Simulation summary

crystal & space group & case & functional & remark & result & measured \\
\hline
Ba2Sc2Sb2P(100) surface & I4/mmm & 12.3 Å thick layer & DFT (PBEsol) & - & computed bandgap 0.0 eV & - \\
Ir6Al2B & - & (111) thin film, around 9 Å in thickness, indices relative to the ordered structure's axes, outermost Al exchanged for Cd & DFT (r2SCAN) & - & DOS within ~0.2 eV of EF 0.763 states/eV per atom & - \\
stannite copper cadmium tin selenide & I-42m & germanium substitutional on tin, substitution level 1/4 & r2SCAN+D3(BJ)-ATM & - & computed largest gap near EF 0.301 eV; computed HOMO-LUMO gap 0.000 eV & undoped Cu2CdSnSe4 (I-42m): band gap 0.96 eV \\
Pd2AuAgSn4 & P2/m & - & GAM & - & DOS within ~0.4 eV of EF 0.368 states/eV per atom & - \\
Nb4W3Mo4 & C2/m & - & PET-OMAD-S (machine-learned potential) & without LO-TO splitting & top zone-centre optical mode 246 cm^-1 & - \\
inverse Heusler Fe2NiGa & - & neutral vacancy on the iron sublattice (next to 4 Fe and 4 Ni), supercell of 32 atoms & DFT (r2SCAN) & - & DOS within ~0.4 eV of EF 0.529 states/eV per atom; spin polarization near the Fermi level -31.75 %; total spin magnetic moment of the cell 41.97 μB; maximum atom-resolved spin moment 2.911 μB & - \\
LaCu3 & P6_3/mmc & - & optB86b-vdW & - & DOS within ~0.4 eV of EF 0.604 states/eV per atom & - \\
filled skutterudite YFe4P12 & - & - & BEEF-vdW & - & DOS within ~0.4 eV of EF 0.549 states/eV per atom & - \\
SrZnSi & P63/mmc & neutral C interstitial, 24-atom cell, from the pure elements & mBEEF & doubtful: it includes the strain energy of another functional's geometry & defect formation energy 2.6 eV & - \\
Bi3PS3 & P2_1/m & - & DFT (PBEsol) & without LO-TO splitting & top zone-centre optical mode 293 cm^-1 & - \\
BaPd2Sb2 & - & (100) film, about 7 Å thick, with Cu for the outermost Pd & hybrid DFT (HSE06) & - & electron work function 3.9 eV & - \\
Zn5SSe2Te2 & I-4m2 & (100) surface, 8.2 Å film & HISS+SOC & - & computed bandgap 2.7 eV & - \\
RuPtNi3Al5 & P4mm & iron substitutional on aluminum (site 2 of 5), substitution level 1/20 & DFT (r2SCAN) & - & DOS within ~0.4 eV of EF 0.409 states/eV per atom; spin polarization near the Fermi level -14.75 %; total spin magnetic moment of the cell 5.442 μB; maximum atom-resolved spin moment 3.156 μB & - \\
ZnHfN2 & I-42d & C substituting for N, 1 in 16 & r2SCAN+rVV10 & - & substitutional energy 4.1 eV & - \\
TaSn2S3Se3 & P3m1 & - & mTASK & - & DOS within ~0.4 eV of EF 0.203 states/eV per atom & - \\
RhAsS & P2_13 & - & DFT (PBEsol) & - & volume per atom 16 Å³ per atom & - \\
BaMo3Te3 & P6_3/m & - & hybrid DFT (HSE06) & - & volume per atom 26 Å³ per atom & - \\
Fe4As4Sb3P & Cm & - & DFT (r2SCAN) & - & computed bandgap 0.0 eV & - \\
Sr4Au6AlGa & Fmm2 & - & DFT (PBEsol) & doubtful: the cell and its end members may not have kept one structure & mixing enthalpy with respect to Pmm2 Sr2Au3Ga and Pmm2 Sr2Au3Al -0.365 meV per atom & - \\
CsCuAs & P-1 & - & MS-PBEl & - & DOS within ~0.4 eV of EF 0.590 states/eV per atom & - \\
Ca2SeTe & P4/mmm & neutral vacancy on the calcium sublattice (next to 2 Se and 4 Te), supercell of 32 atoms & rev-vdW-DF2 & doubtful & total spin magnetic moment of the cell 0.001 μB & - \\
SrTaNO2 & I4cm & - & DFT-LDA & doubtful: it includes the strain energy of another functional's geometry & ΔHf -2.7 eV atom⁻¹ & - \\
Na4SnSe4(001) surface & P-42_1c & 10.9 Å thick layer & TM & - & electron affinity (EA) 3.8 eV & - \\
CdTiTeO6 & P312 & (11-20) surface, 5.2 Å film & r2SCAN+D3(BJ)-ATM & - & ionization potential (IP) 7.9 eV & - \\
Zr3Zn3N & Fd-3m & - & HISS & - & DOS within ~0.4 eV of EF 0.500 states/eV per atom & - \\
SrZn2Sn2(100) surface & P2_1/m & 18.7 Å thick layer & rev-vdW-DF2 & doubtful: it includes the strain energy of another functional's geometry & surface energy γ 0.6 J/m2 & - \\
LaOAt & P4/nmm & 2D sheet, 1-layer slab & r2SCAN+D3(BJ) & - & ΔHf -3.1 eV atom⁻¹ & - \\
ZrNbV2Ge2 & P4mm & hafnium substitutional on niobium, substitution level 1/4 & DFT (r2SCAN) & - & cell length a 3.659 Å; c-axis lattice parameter 7.254 Å; doped-site bond distance d_avg, averaged over the 5 nearest neighbours 2.744 Å; relative change in volume per atom 0.802 % & - \\
Ba3Pt7Ga2 & C2/m & aluminum substitutional on platinum (6-fold site), substitution level 1/21 & HISS & - & DOS within ~0.4 eV of EF 0.285 states/eV per atom & - \\
CsCuF3 & P4/mbm & (100) surface, 12.9 Å film & DFT (PBEsol) & doubtful & surface energy γ 0.2 J/m2 & - \\
Ca3MgPd8 & P1 & neutral Ca vacancy (next to 3 Ca, 1 Mg and 12 Pd), 36-atom cell & hybrid DFT (HSE06) & - & DOS within ~0.4 eV of EF 0.377 states/eV per atom & - \\
Sr3NbFe2O9 & P-3m1 & neutral Sr vacancy (site 1 of 2), 45-atom cell & PBEsol+DMFT & - & largest paramagnetic-state d-shell local moment at long times 3.954 μB; highest instantaneous on-site magnetic moment of the d electrons 4.090 μB & - \\